When CaMgSi (Pnma) is measured, the volume is 22.93 Å³/atom (296 K, diffraction). When calcium magnesium silicide in Pnma, No. 62 is calculated with DFT (PBE), the volume per atom is 22.9 A^3/atom.
We ran DFT (PBE) on BP in P63mc and found that its energy relative to the most stable decomposition products is 2 meV per atom.
When K2RuTaO6 in Fm-3m, No. 225 is calculated with DFT (r2SCAN), the ΔHf is -2.16 eV/atom.
We ran r²SCAN+rVV10 on Tl2Cu2SnS4 in Ibam and found that its net magnetization is 0.00 μB per atom.
When Ba2OTe (P4/nmm) is measured, the volume is 31.49 Å³/atom (200 K, diffraction). We ran DFT (r2SCAN) on Ba2OTe in P4/nmm, No. 129 and found that its volume per atom is 32.4 A^3/atom.
We ran DFT (r2SCAN) on Ba6PdHg3 in Immm, No. 71 and found that its net magnetization is 0.05 μB per atom.
When ScCo2As in Fm-3m, No. 225 is calculated with DFT (r2SCAN), the calculated bandgap is 0.00 eV.
We ran DFT (r2SCAN) on CsAlI4 in P212121 and found that its calculated bandgap is 4.16 eV.
When CsRuCl6 in R-3, No. 148 is calculated with r²SCAN+rVV10, the ΔHf is -1.19 eV/atom.
We ran DFT (r2SCAN) on VMo2N3 in P6_3/mmc, No. 194 and found that its volume per atom is 9.7 A^3/atom.
We ran DFT (r2SCAN) on TaVCr in Imma, No. 74 and found that its density is 11.00 g/cm3, its E_coh per atom is 5.47 eV/atom and its total DOS at the Fermi energy is 0.44 per eV per atom.
We ran r²SCAN+rVV10 on Cs4FeS5 in P-1, No. 2 and found that its density is 3.73 g/cm3 and its E_coh per atom is 3.43 eV/atom.
We ran r²SCAN+D4 on NbI3 in C2/m and found that its density is 5.51 g/cm3 and its total DOS at the Fermi energy is 0.121 per eV per atom.
When VMoC2 in R-3m, No. 166 is calculated with DFT (PBE), the density is 7.31 g/cm3, the energy relative to the most stable decomposition products is 178 meV per atom, the E_coh per atom is 7.00 eV/atom and the total DOS at the Fermi energy is 0.58 per eV per atom.
We ran a test of r²SCAN+rVV10's magnetic order (no splitting calculated) on ScCrN2 in C2/c and found that its mean altermagnetic spin-splitting energy calculated with the HSE06 hybrid functional is 0.000 eV.
We ran r²SCAN+U on CdFeF4 in I4_1md, No. 109 and found that its ΔHf is -2.48 eV/atom.
When Sr2Ni3Sb2O12 in C2/m, No. 12 is calculated with DFT (r2SCAN), the density is 5.19 g/cm3, the energy relative to the most stable decomposition products is 5 meV per atom and the E_coh per atom is 4.76 eV/atom.
We ran DFT (PBE) on lithium hexafluoroarsenate(V) in R-3, No. 148 and found that its density is 3.10 g/cm3, its energy relative to the most stable decomposition products is -97 meV per atom and its E_coh per atom is 3.81 eV/atom.
When Ca2AlCl7 in C2 is calculated with DFT (r2SCAN), the energy relative to the most stable decomposition products is 30 meV per atom.
We ran DFT (r2SCAN) on KFe2Se3 in Cmcm and found that its B0 is 19 GPa.
As measured, Sr(IO3)2 (P-1) has a formation enthalpy of -1019.2 kJ/mol (298 K). We ran HSE06+D3 on strontium iodate in P3, No. 143 and found that its ΔHf is -1.02 eV/atom.
When ordered Mg0.5Cd0.5Te in P-4m2, No. 115 is calculated with r²SCAN+rVV10, the calculated Eg^dir is 2.01 eV.
When UOs2Si2 in I4/mmm, No. 139 is calculated with DFT (PBE), the density is 13.48 g/cm3, the energy relative to the most stable decomposition products is 15 meV per atom, the E_coh per atom is 6.96 eV/atom and the total DOS at the Fermi energy is 0.86 per eV per atom.
When W2HI2Br3 in Cm, No. 8 is calculated with r²SCAN+U+rVV10, the largest atomic magnetic moment is 1.11 Bohr magnetons, the Js is 0.00 T and the energy gain of the FM state over the most stable alternative spin configuration is -116 meV per magnetic atom.
When lanthanum gallium oxide in I4/mcm, No. 140 is calculated with DFT (r2SCAN), the ΔHf is -2.96 eV/atom.
We ran DFT (r2SCAN) on RbInH2 in I4/m and found that its volume per atom is 29.0 A^3/atom.
When CaMn2P2 in P-3m1, No. 164 is calculated with DFT (r2SCAN), the density is 3.61 g/cm3 and the E_coh per atom is 4.05 eV/atom.
We ran r²SCAN+U on KCr2F6 in I2_12_12_1, No. 24 and found that its largest atomic magnetic moment is 2.78 Bohr magnetons, its Js is 0.00 T and its energy gain of the FM state over the most stable alternative spin configuration is -6 meV per magnetic atom.
We ran the Hubbard-I limit (on PBEsol, with multiplets scaled to measurement) on Sm2Lu2BiSb in I4mm, No. 107 and found that its E(empty 4f) − EF is 0.45 eV and its lanthanide valence in the Hubbard-I approximation is 3.
When BaSn2 in P2_1/m, No. 11 (NSP calculation) is calculated with DFT (PBE), the ΔHf is -0.50 eV/atom.
When Cs6OI2 in P4/mnc, No. 128 is calculated with DFT (PBE), the volume per atom is 59.9 A^3/atom.
When Sr2Ca3Mg4In in R-3m, No. 166 is calculated with DFT (PBE), the calculated bandgap is 0.00 eV.